{"formula": "BaZnAsF", "sg": "P4/nmm", "xc": "PBEsol", "incompressibility [GPa]": 56, "expt.": "bulk modulus = 56 GPa (powder, synchrotron XRD in a diamond anvil cell to 17.5 GPa)"}
{"formula": "TaTiGe", "sg": "P6̄2m, #189", "xc": "PBEsol", "theoretical band gap [eV]": 0.0}
{"formula": "RhNiAl₂", "sg": "Fm3̄m, #225", "xc": "RPA@r2SCAN", "remark": "doubtful: it includes the strain energy of another functional's geometry", "formation enthalpy [eV per atom]": -0.8}
{"formula": "ordered GaAs₀.₄Sb₀.₆", "sg": "R3̄m, #166", "xc": "PBEsol", "softest optical mode frequency at q = 0 (negative if unstable) [1/cm]": 41.25}
{"formula": "Ir₂TiAl₄", "sg": "R3̄m, #166", "case": "using the Ir₂CuAl₄ cell parameters", "xc": "r2SCAN", "DOS within ~0.2 eV of E_F [states/eV per atom]": 0.290}
{"formula": "In3Au4Sn", "sg": "Im-3m", "case": "on the lattice of Mg3Au4Sn", "xc": "HSE06", "theoretical band gap [eV]": 0.0}
{"formula": "ordered Zn₂Al₀.₅Ga₁.₅O₅", "sg": "Fmm2, #42", "xc": "r2SCAN", "cell volume per atom [Å³/atom]": 10}
{"formula": "ordered In₀.₅Ga₀.₂₅Al₀.₂₅Sb₀.₂₅P₀.₇₅", "sg": "Pm, #6", "xc": "TASK", "effective mass of electrons [m0]": 0.32}